| crystal | symmetry | system | method | remark | result | experimental value |
|---|---|---|---|---|---|---|
| loss of one Cl atom from adsorbed SiClCH2CHCH2 to the surface, forming SiCH2CHCH2* and Cl*, on Si-terminated NiSi2(111) | - | - | harmonic transition-state theory on optB88-vdW//rev-vdW-DF2 | the same calculation in rev-vdW-DF2 missed its lab check on barriers | log10 of the forward rate constant in s⁻¹ at 200 °C 6.6; log10 of the forward rate constant in s⁻¹ at 300 °C 7.6; log10 of the forward rate constant in s⁻¹ at 400 °C 8.4; log10 of the site-normalized backward rate constant in s⁻¹ at unit coverages, 300 °C 6.9 | - |
| Rh–CO bond cleavage in adsorbed Rh(CO), giving Rh* + CO*, on Rh(211) | - | - | RPBE//rev-vdW-DF2 | - | reaction barrier measured from the adsorbed reactant 0.16 eV | - |
| non-crystalline ZrSiO4 | - | reaction Si-O + H2O → Si-OH + H-O of one molecule with one Si-O bond, single reaction site chosen for low E_product, 1.62 Å bond, first shell of attacked Si: 4 O, of leaving O: 1 Si and 2 Zr, θ at O = 90° and 171° relative to the bond | r2SCAN on r2SCAN+rVV10 geometries | not checked against measurements; a learned potential made the glass; other bonds change too; the search is unsure in glasses with a metal | pre-reaction complex (PRC) formation energy from the free gas molecule and the empty glass host -0.52 eV | - |
| Ru at the coincidence interface of Rh(111) with O-terminated α-quartz SiO2(0001) | - | most stable site, one solute atom per 0.81 nm², matched at 13:4 surface cells, rotated by 13.9°, SiO2 strained by -1.5% and -1.5% | r2SCAN | an idealized interface, with no sites tried inside the SiO2 | closest Ru-O separation at the solute atom 1.93 Å; closest Ru-Rh separation at the solute atom 2.58 Å; atoms-in-molecules (AIM) charge of the Ru solute atom 0.57 e; Hirshfeld spin moment of the Ru solute 0.00 Bohr magnetons; Voronoi volume VV of solute Ru 12.4 Å^3 | - |
| the Σ5 (001) twist grain boundary in bcc Mo | - | - | r2SCAN | - | closest Mo-Mo approach 2.51 Å | - |
| a free-standing (001) film of 3 cation layers cut from polar orthorhombic (Pca21) HfO2 | - | polar axis c, bare | one-shot HSE06 on r2SCAN+rVV10 orbitals and geometries | not checked against measurements; it may have no barrier to the lower form; only metastable; the k-mesh can miss a band edge | bulk-referenced electron affinity (positive polarization face) 0.84 eV; bulk-referenced electron affinity (negative polarization face) 3.46 eV | - |
| Ge–Ir pair (neutral atoms, isolated) | - | lowest-lying state found, central collision (b = 0), energy in the centre-of-mass frame | scalar-relativistic LDA | not checked against measurements | internuclear separation at closest approach for E = 300 eV 0.898 Å; internuclear separation at closest approach for E = 1000 eV 0.669 Å; internuclear separation at closest approach for E = 3000 eV 0.4958 Å | - |
| substitutional O2 at the Se site in a freestanding GaSe monolayer | - | - | HSE06 | depends on the cell's size; the defect holds the carrier little better than the perfect sheet does; such values missed their lab check | charge-state transition level (−/2−) referenced to the VBM 3.33 eV; charge-state transition level (−/2−) under the CBM -0.48 eV; (-1/-2) charge transition level relative to the vacuum level -2.98 eV | - |
| WSi2 | I4/mmm | free-standing 1.78 nm thick (101) film, 18 atomic layers, both faces Si-terminated and cut 0.99 Å above the next W layer | r2SCAN | not checked against measurements | E − E_bulk per atom at 0 K 0.213 eV atom⁻¹; excess energy normalized by the nominal surface area at 0 K 2.26 J/m² | - |
| H_S in free-standing monolayer 1T-SnS2 | - | - | rev-vdW-DF2 | not checked against measurements | neutral formation energy from H2 gas and α-S 1.86 eV | - |
| Al3Ti (titanium trialuminide) | I4/mmm, no. 139 | random vacancies on the Ti sublattice, 3.1 point defects per 100 sites of the D0₂₂ lattice, corresponding to 12% of the titanium sites, atomic motion neglected, mean over crystal directions | r2SCAN + Kubo-Greenwood on PBEsol geometries | not checked against measurements | ρ0 106 μΩ·cm; ratio of residual resistivity ρ0 to defect content 34 μΩ cm per % of sites | - |
| Al3Mo | C2/m, no. 12 | - | rev-vdW-DF2 | - | atomic volume 15 Å3/atom | Al3Mo (Cm): volume = 15.11 Å³/atom (diffraction) |
| bcc W(110) / 7 atomic planes of Ta-terminated rock-salt TaN(111) / fcc Cu(111) junction | - | bottom-to-top order, 10:9:12 commensurate interface supercell (surface cells per layer), max. strain 4.1%, layer-to-layer twist of close-packed rows 0°, then 29° | LAK + Landauer transport | the same calculation in r2SCAN missed its lab check on sharp joins of pure metals; an idealized interface; a lower structure may exist | RA 3.59 fΩ m²; ⟨R⟩ for electrons impinging from the bottom W lead 71.1 %; mean probability of electron backscattering into the upper Cu for incidence from that side 80.9 %; area-normalized Landauer conductance 0.2118 ×10¹⁵ S/m² | - |
| chlorinated α-Al2O3(0001) surface with 5.1 terminal Cl/nm² and 5.1 bridging OH/nm² | - | etch step *AlCl + *O + HF(g) + HF(g) → *AlCl-F + *O-H + HF(g) (HF splitting its H-F bond over AlCl and O, with a second HF as the proton's relay), A_cell = 1.37 nm² | rev-vdW-DF2//r2SCAN+rVV10 | not checked against measurements | simultaneous adsorption energy of both reactant molecules (below zero when bound) -0.81 eV; overall reaction energy (isolated reactants to isolated products) -0.54 eV; energy of reaction for the most favourable site examined, with reactants and products at infinite separation -0.66 eV; adsorbed product complex energy with respect to the isolated reactants -1.01 eV; energy required to desorb the volatile reaction product 0.47 eV | - |
| initially bare AlN(10-10), after adsorbing 2.2 HF per nm² | - | 0.93 nm² cell | r2SCAN+rVV10 | - | surface-modification-induced change in vacuum level relative to the electrostatic potential at the slab center 0.81 eV | - |
| TiAl (titanium aluminide) | P4/mmm, no. 123 | B at a vacancy trap on the Ti sublattice, boron with 4 Ti and 8 Al in its coordination shell | PBEsol on rescaled r2SCAN geometries | not checked against measurements; run without spin, though r2SCAN would give the crystal moments | binding energy Eb between the vacancy and the B interstitial (zero-point vibrations omitted, positive if binding is favourable) 0.35 eV | - |
| wurtzite AlN with 41.7% Sc on the cation sublattice | - | (0001) film, εxx = εyy = -3%, single SQS cell (Al28Sc20N48) | LDA | the same calculation in r2SCAN+rVV10 missed its lab check | optical dielectric constant normal to the c-axis 5.54; ion-clamped dielectric constant parallel to c 5.79 | - |
| H substituting for O in a stack of amorphous HfO2 sandwiched between Ti3AlC(001) electrodes | - | 1.8 Å from the outermost electrode layer at interface 1, site with 1 Al + 2 Hf nearest neighbours, areal density 7.2×10¹³ cm⁻² | r2SCAN | one site in one model; not checked against measurements | formation energy at the Fermi energy of the electrode, using H2 and O2 molecules as chemical potential references 5.36 eV | - |
| single Sc atom on unsupported 1H-phase MoSe2 monolayer with a pore left by removing one Mo and its full shell of six Se | - | adsorbed state, relaxed | r2SCAN+rVV10 | this method missed its lab check | absolute out-of-plane displacement from the sheet mid-plane 1.31 Å | - |
| Ir | Fm-3m | free-standing 0.67 nm thick (111) film, 3 atomic layers, with 7.8 N atoms/nm² adsorbed in an ordered layer on the top face, 300 K, current along [10-1] | r2SCAN | not checked against measurements; the adsorbed layer is unstable against desorbing as molecules | ballistic conductance per unit width for a Fermi level shift of -0.2 eV 12.2 G₀/nm; ballistic conductance per unit width for a Fermi level shift of -0.1 eV 11.9 G₀/nm; ballistic conductance per unit width for a Fermi level shift of +0.1 eV 11.1 G₀/nm; ballistic conductance per unit width for a Fermi level shift of +0.2 eV 10.7 G₀/nm | - |
| clean (111) facet of Cu | - | dichlorobis(cyclopentadienyl)hafnium adsorbed, 0.88 nm² slab cell, gas phase at 10 Pa | transition-state theory on r2SCAN+rVV10 | - | log10 of the equilibrium fractional coverage by the intact molecule at 250 °C, ignoring reactions -4.4 | - |
| bromellite (beryllium oxide) | - | interstitial Co atom (Co_i) | r2SCAN with HSE06 band edges | a lower state may be missing; the guest may have taken a host atom's site; such peaks were too low in GaN | luminescence band maximum for radiative capture of an electron by the defect with charge +2 4.55 eV | - |
| an isolated pair of neutral Y and Re atoms | - | lowest electronic state found, relative to the separate atoms | scalar-relativistic LDA | not checked against measurements; lacks spin-orbit coupling, which matters here | E_int at R = 1.8 Å -0.934 eV; E_int at R = 2 Å -3.474 eV; E_int at R = 2.2 Å -4.275 eV | - |
| rutile TiO2 with 2 Al_Ti and 1 V_O per 16-f.u. cell | - | lowest-energy configuration found, (101) film under +2% biaxial strain, space group P1, ideal rutile axes | LDA | not checked against measurements; the rutile cell can't hold a distortion that may lower it; for one orientation of the dopants | length of lattice vector a 4.585 Å; unit-cell dimension b 4.627 Å; lattice parameter c 2.899 Å; volume per f.u. 30.73 Å^3; maximum lattice angle deviation from 90° 1.7 deg | - |